At the LAK level, GaAl4N2Sb3 [No. 119] (remark: doubtful: it includes the strain energy of another functional's geometry) shows an E_form of -0.1 eV atom⁻¹. At the LDA level, 3R-MoSe2 [R3m] (+1.5% uniaxial strain along [11-20], other dimensions held) shows a calculated lowest direct bandgap of 1.394 eV. Measurements on unstrained MoSe2 (P63/mmc) find a smallest direct gap of 1.54 eV (spectroscopic ellipsometry).